First-principles data

## RbICl (#2), (100) slab, 18.3 Å film
PBEsol results
calculated minimum direct band gap: 1.926 eV

## Y$_2$C$_3$N$_6$ (#167), In$_\text{Y}$ center, 1 in 8
B3LYP results
calculated largest E$_g$ near the Fermi energy: 4.931 eV
calculated HOMO-LUMO gap: 4.931 eV

## GaCuTe$_2$ (#156)
PET-OMat-S (machine-learned potential) results
mean atomic volume: 28.4 Å³ per atom

## LiNbO3-type TiZnO$_3$, As$_\text{O}$ center, 1 in 24
HSE06 results
unit cell dimension c: 14.01 Å
avg. dopant–NN distance (4 neighbors): 2.417 Å
ΔV/V (per-atom volumes): 5.726 %

## ordered Hf$_3$Co$_2$Si$_{1.5}$Ge$_{1.5}$ (#38)
r2SCAN results
ρ: 10.87 g/cc
average nearest-neighbor distance: 2.449 Å
lattice parameter along the a axis: 12.84 Å
lattice parameter b: 3.833 Å
unit cell dimension c: 9.991 Å
mean Si–neighbor distance (9 nearest neighbors): 2.613 Å

## Co$_8$Mo (#139), (101) slab, 12.7 Å film
r2SCAN results
remark: doubtful
vacuum work function: 4.54 eV

## Ga$_2$Ir$_2$La (#129), (100) slab, 8.5 Å film
r2SCAN results
vacuum work function: 3.95 eV

## SnZr$_3$Si (#65)
r2SCAN results
mean atomic volume: 20.8 Å³ per atom

## ThPt2B2C (I4/mmm)
r2SCAN results
lattice parameter along the a axis: 3.825 Å
unit cell dimension c: 10.92 Å
ρ: 13.63 g/cc
average nearest-neighbor distance: 1.956 Å
minimum atomic pair distance r$_{min}$: 1.490 Å
experimental value: a = 3.83, c = 10.86 Å (polycrystal, powder X-ray diffraction)

## YRuRhSn (F-43m), (110) surface, 6.9 Å film
r2SCAN results
calculated bandgap energy: 0.00 eV

## Ti3Pd3Ge2Si (P-62m)
HSE06 results
remark: doubtful: the average over energy may be far from the value at the Fermi level itself, and can even change the other way
density of states within about 0.4 eV of the Fermi energy: 0.340 states/eV per atom

## MoSSe (#58)
HSE06+D3 results
mean atomic volume: 18.9 Å³ per atom

## CuPd$_3$Y$_4$ (#25), neutral Pd$_\text{i}$ center, 32-atom cell, from the pure elements
r2SCAN+SOC results
formation energy E$_f$: -0.16 eV

## CsRbBi2S4 (C2), (100) surface, 7.8 Å film
HSE06 results
calculated minimum direct band gap: 2.564 eV

## Sn$_4$AuNi (#123)
PBEsol results
mean atomic volume: 22.3 Å³ per atom

## AgAuHf (#129), (100) slab, 6.9 Å film
r2SCAN results
average nearest-neighbor distance: 2.763 Å
slab thickness between the outermost nuclei: 5.289 Å
minimum atomic pair distance r$_{min}$: 2.740 Å

## In18Ga6SbSe23 (P31m)
optB88-vdW results
remark: doubtful
largest atomic spin magnetic moment: 0.022 Bohr magnetons

## CaNiGa6 (P4/mmm), Cd substituting for Ga (5-fold site), 1 in 24
LDA results
remark: doubtful: it includes the strain energy of another functional's geometry
energy of substitution: 0.57 eV

## CdPd$_2$Ce$_2$, (100)-oriented film, about 12 Å thick, with La for the outermost Ce
PBEsol results
vacuum work function: 2.74 eV

## GaAl5N5P (R3), C substituting for N (site 2 of 3), 1 in 10
r2SCAN results
net spin magnetic moment per cell: 0.997 Bohr magnetons
largest atomic spin magnetic moment: 0.220 Bohr magnetons

## rhombohedral BaTiO3 (R3m), Cr substituting for Ti, 7.14% Cr
HSE06 results
remark: doubtful: the cell's symmetry or starting geometry may have kept it from a lower structure
calculated largest E$_g$ near the Fermi energy: 2.490 eV
calculated HOMO-LUMO gap: 2.490 eV
experimental value: undoped BaTiO3 (P4mm): band gap 3.1 eV (single crystal)

## AlMo$_4$Nb$_2$Ti (#166), (10$\bar{1}$0) slab, 6.5 Å film
HSE06 results
vacuum work function: 3.96 eV

## Ga$_2$NiV (#123)
HSE06 results
remark: doubtful: it includes the strain energy of another functional's geometry
formation energy from the elements: -0.39 eV per atom

## GaTi$_2$C MAX phase (#194), Sc$_\text{Ti}$ center, 1 in 16
PBEsol results
density of states within about 0.4 eV of the Fermi energy: 0.405 states/eV per atom

## AuCl (#141)
DSH results
calculated largest E$_g$ near the Fermi energy: 4.234 eV
calculated HOMO-LUMO gap: 4.234 eV

## Pd$_5$Co (#65)
MEAM (force field) results
lowest zone-center optical phonon frequency (negative if imaginary): 133.7 cm^-1

## SnMg$_4$Sb (#123), (101) slab, 15.7 Å film
BEEF-vdW results
calculated bandgap energy: 0.00 eV

## Mg2NiSi (P63/mmc), (11-20) surface, 8.2 Å film
LDA results
vacuum work function: 4.13 eV

## Hf6C3N2O (C2/m), (100) surface, 20.5 Å film
MS-B86bl results
remark: doubtful: it includes the strain energy of another functional's geometry
E$_{surf}$: 1.90 J/m^2

## ordered In$_{0.8}$Ga$_{0.2}$P$_{0.4}$As$_{0.6}$ (#1), Sn$_\text{P}$ center (next to 1 Ga and 3 In), 1 in 6
BLYP results
remark: doubtful: it includes the strain energy of another functional's geometry
energy of substitution: 1.43 eV

## IrIn2BiO8 (Cmmm), (010) surface, 3.5 Å film
r2SCAN+rVV10 results
remark: not the ground state
largest atomic spin magnetic moment: 0.825 Bohr magnetons

## IrCaB (#12)
r2SCAN results
density of states within about 0.4 eV of the Fermi energy: 0.267 states/eV per atom